First-principles data

At the HSE06 level, MnCo2Pt (P4/mmm) shows a formation energy of -0.5 eV/atom.

At the PBEsol level, InAl2GaAs2Sb2 (Pm) ((010)-plane biaxial strain: +0.75%) shows a volume of 27 Å³ per atom.

According to LDA, HfRuI6 (P-31m) (-0.75% biaxial strain in the (0001) plane) has a lowest optical-branch frequency at the BZ center (negative for an imaginary mode) of -50.95 cm-1.

According to r2SCAN, MoMn2Al (Fm-3m) ((001)-plane biaxial strain: -4.5%) (remark: doubtful) has a theoretical electronic band gap of 0.0 eV.

According to LDA, dimanganese boride (I4/mcm) has a formation energy of -0.5 eV/atom. When it is measured, the formation enthalpy is -91.6 kJ/mol, or -0.316 eV/atom (tetragonal, 298 K).

At the GFN1-xTB (tight binding) level, columbium ((001)-plane biaxial strain: +2%) shows an E(ε) − E(0) of 6.634 meV atom⁻¹ and an average in-plane normal stress (+ tensile, − compressive) of 2.579 GPa.

According to LDA, Ti3InB (Pm-3m) has a DOS within ~0.2 eV of E_F of 0.740 states/eV per atom.

At the HSE06+BSE level, anatase-type zirconium(IV) oxide (pressure: 4 GPa) shows a binding energy E_b of the lowest-energy direct exciton of 0.523 eV and a refractive index at λ = 589 nm from the Bethe–Salpeter equation of 2.147. Experiment gives ZrO2 (phase not stated) at ambient pressure a refractive index of 2.2 (mean index).

At the PBEsol level, IrPd7 (Fm-3m) shows a longitudinal acoustic velocity (polycrystalline average) of 4.920 km/s, a transverse acoustic velocity v_T in polycrystalline form of 2.344 km/s and a θ_D^el of 322.3 K.

According to r²SCAN+D3(BJ), CaZnAsI (R-3m) has a lowest optical-branch frequency at the BZ center (negative for an imaginary mode) of 31.46 cm-1.

At the PBEsol level, Sr2HfO4 (Pbam) ((001)-plane biaxial strain: +1.5%) shows a volume of 15 Å³ per atom.

At the PBEsol level, KGaF3 (P-1) shows a volume of 18 Å³ per atom.

At the HSE06 level, RuNi3Al4 (P4/mmm) shows a bulk modulus K of 182 GPa.

According to HSE06, Ir2RhCu (I-4m2) has a theoretical electronic band gap of 0.0 eV.

At the r2SCAN level, yttrium hexaboride (Pm-3m) (remark: without LO-TO splitting) shows a highest Γ-point phonon frequency of 1354 cm-1.

According to HSE06, TaMnIrAl (F-43m) (uniaxial [111] strain of +1.5%) has a theoretical electronic band gap of 0.9 eV.

At the r²SCAN+D3(BJ) level, Ga6Se5S (P3m1) (uniaxial [1-100] strain of +0.8%) shows a volume of 24 Å³ per atom.

At the r2SCAN level, Lu3Si2N3O4 (I-4m2) shows a volumetric mass density of 9.398 g/cm³, an average nearest-neighbor distance of 1.975 angstrom, an a-axis lattice constant of 3.519 angstrom, a lattice constant c of 19.60 angstrom and a Lu-site bond distance averaged over the first neighbor shell of 2.493 angstrom.

According to LDA, Al5P2As2Sb (R3m) has a formation energy of -0.5 eV/atom.

According to r²SCAN0, HfZrN2O (I4mm) has a theoretical direct band gap of 4.263 eV.

At the PBEsol level, TaPt (P4/nmm) (+3% biaxial strain in the (100) plane, other dimensions held) shows a lowest optical-branch frequency at the BZ center (negative for an imaginary mode) of 97.87 cm-1.

According to LDA, Ca2CdO3 (P-3m1) (remark: without LO-TO splitting) has a highest Γ-point phonon frequency of 506 cm-1.

According to r2SCAN, BeZn4S4Se (Imm2) (remark: without LO-TO splitting) has a highest Γ-point phonon frequency of 552 cm-1.

According to QSGW, lonsdaleite elemental silicon has a theoretical electronic band gap of 1.0 eV. As measured, it has a band gap of 1.2 eV (4-layer polytype, optical transmission).